Computed values

Within WC+SOC, AlPt<sub>2</sub>La (R-3m) is found to have a density of states within about 0.2 eV of the Fermi level of 0.518 states/eV per atom and a mean Fermi velocity of 4.999 10⁵ m/s. TiMoTe4 (Pmmn) was studied in rVV10 (remark: without LO-TO splitting), where its highest zone-center phonon equals 261 cm⁻¹. CuAuLaCa (Amm2) was studied in PBEsol, where its transverse speed of sound in a polycrystal equals 1.655 km/s and its elastic Debye temperature equals 190.3 K. Zr3S5Te (P3m1) was studied in r2SCAN+rVV10, where its density of states within about 0.2 eV of the Fermi level equals 0.200 states/eV per atom. AuTiB (Cmcm) (with the lattice vectors of TiCuB) was studied in PBEsol (remark: without LO-TO splitting), where its highest zone-center phonon equals 970 cm⁻¹. K4CdBi2 (R-3m) was studied in PET-OMat-S (machine-learned potential) (remark: without LO-TO splitting), where its highest zone-center phonon equals 178 cm⁻¹. Within PBEsol, Ca3BeN2O (P4/mmm) is found to have an elastic Debye temperature of 568.2 K. Within PBEsol, Al<sub>8</sub>PAs<sub>6</sub>Sb (R3m) is found to have a bulk modulus of 71 GPa. ZnAuAgMgCa (C222<sub>1</sub>) was studied in HSE06, where its calculated band gap equals 0.00 eV. Au5Sn (R32) (at 10 GPa) was studied in PET-OMAD-S (machine-learned potential), where its volume equals 16.8 Å³ per atom. Measurements on Au5Sn (R32) at ambient pressure find a volume of 17.88 Å³/atom (diffraction). TiZrGeS<sub>6</sub> (P3m1) was studied in rVV10 (remark: without LO-TO splitting), where its highest zone-center phonon equals 364 cm⁻¹. Within r2SCAN, Heusler Ru<sub>2</sub>MnSb is found to have a lowest optical phonon at the zone centre (negative if imaginary) of 187.7 cm⁻¹. tetragonal strontium hafnate (+3% (001) biaxial strain) was studied in optB88-vdW, where its energy relative to the unstrained cell equals 21.88 meV/atom and its mean in-plane stress, positive in tension equals 8.434 GPa. GaAl<sub>3</sub>Ca<sub>4</sub>As<sub>4</sub>O<sub>4</sub> (P1) was studied in PBEsol, where its lowest optical phonon at the zone centre (negative if imaginary) equals 43.69 cm⁻¹, its mean electronic relative permittivity equals 7.135 and its long-wavelength refractive index (mean over directions) equals 2.671. TlAgS (Pnma) was studied in r2SCAN, where its calculated band gap equals 0.65 eV. Sn<sub>2</sub>Ag<sub>3</sub>Pd<sub>3</sub> (P-6m2) was studied in r2SCAN+rVV10, where its density of states within about 0.2 eV of the Fermi level equals 0.397 states/eV per atom. Within PBEsol, Zn<sub>4</sub>Mg<sub>3</sub>O<sub>7</sub> (R3m) is found to have a volume of 11.8 Å³ per atom. Within r2SCAN, VAs<sub>4</sub> (C2/c) is found to have an elastic Debye temperature of 376.9 K. HfZnN<sub>2</sub> (I-42d) (+2.4% (001) biaxial strain) was studied in r2SCAN, where its strain normal to the (001) plane equals -3.011 %. Within PBEsol+DMFT, NbGeP (P4/nmm) is found to have a largest lasting moment of a d shell in the paramagnet of 0.072 μB, a largest instantaneous moment of a d shell of 1.704 μB and a mass enhancement of the quasiparticles of 1.058. Within optB86b-vdW, Ba<sub>3</sub>B<sub>2</sub>Ti<sub>3</sub>O<sub>12</sub> (P-62m) is found to have a calculated band gap of 2.23 eV. Within LDA, CsH<sub>2</sub>N (P1) is found to have a volume of 16.9 Å³ per atom. TiBaAs<sub>2</sub> (P6<sub>3</sub>/mmc) (+2.4% (0001) biaxial strain) was studied in HISS, where its volume equals 25.1 Å³ per atom. Within r2SCAN, La2AsTe (R-3m) (-1% biaxial strain in the (11-20) plane) (remark: without LO-TO splitting) is found to have a highest zone-center phonon of 177 cm⁻¹.